DFT results

Within r2SCAN, HfCs2O3 [Cmce] is found to have a bulk modulus of 27 GPa. Ta2Zr2C3As [P6_3/mmc] was studied in PBEsol, where its bulk modulus equals 239 GPa. Ir4Pt3PdNi8O32 [Pmmm] was studied in r2SCAN, where its bulk modulus equals 183 GPa. Within r2SCAN, Cd7Mg8AgTe16 [Pm] is found to have a bulk modulus of 39 GPa. Within r2SCAN, CdSnSe2 [Pnma] is found to have a bulk modulus of 28 GPa. Within r2SCAN, MgSeO3·2H2O [P2_1/c] is found to have a bulk modulus of 49 GPa. Within r²SCAN+rVV10, LiAsTeO6 [P-31c] is found to have a bulk modulus of 90 GPa. Measurements on VDyO4 (I41/amd) find a bulk modulus of 118 GPa (powder, high-pressure X-ray diffraction in boron nitride). VDyO4 [I4_1/amd] was studied in r2SCAN, where its bulk modulus equals 145 GPa. VTiNaO4 [Pnma] was studied in r2SCAN, where its bulk modulus equals 148 GPa. Within r2SCAN, Ni2Co2Mn2ScSb3 [I-4m2] is found to have a bulk modulus of 124 GPa. Li2Si2O5 [Pbcm] was studied in r2SCAN, where its bulk modulus equals 75 GPa. Within r²SCAN+rVV10, WCu2Te4 [Pban] is found to have a bulk modulus of 26 GPa. CuGeSbTe [R3m] was studied in r²SCAN+rVV10, where its bulk modulus equals 59 GPa. V16MnZn7O48 [C2/m] was studied in r2SCAN, where its bulk modulus equals 62 GPa. MgZn4O5 [P21] was studied in r²SCAN+rVV10, where its bulk modulus equals 148 GPa. BaLa9Al2N8 [P4mm] was studied in r2SCAN, where its bulk modulus equals 68 GPa. Mo24Se31 [P-1] was studied in r2SCAN, where its bulk modulus equals 34 GPa. CoIr3Ga2Al2 [Pn-3m] was studied in r2SCAN, where its bulk modulus equals 229 GPa. MoSi2-type Zr2Pd [I4/mmm] was studied in r2SCAN, where its bulk modulus equals 130 GPa. Within r2SCAN, ReAuSr2O6 [P2_1/c] is found to have a bulk modulus of 47 GPa. In experiments on Cu3Sn (Pmmn), the bulk modulus is 113.8 GPa (ultrasonic pulse-echo). Within r2SCAN, ε-Cu3Sn [Pmmn] is found to have a bulk modulus of 125 GPa. Within r2SCAN, Cu3Ac2Sr4Ba6O6N6 [Immm] is found to have a bulk modulus of 75 GPa. Within r2SCAN, Cu2LaKSb2S6 [Pmn2_1] is found to have a bulk modulus of 34 GPa. Mn2SrO8 [Fddd] was studied in r²SCAN+U, where its bulk modulus equals 49 GPa.